crystal & symmetry & system & lab value & theory & computed E$_{g}$ (direct) [eV] \\
\hline
GeHfO$_{4}$ & P$\bar{6}$m2 & - & - & LAK & 4.680 \\
β-quartz silicon dioxide & - & +1.6% (11$\bar{2}$0) biaxial strain, out-of-plane dimension fixed & unstrained SiO2 (P42/mnm): optical gap 8.75 eV (single crystal, 290 K, optical absorption threshold) & DFT-PBE & 5.525 \\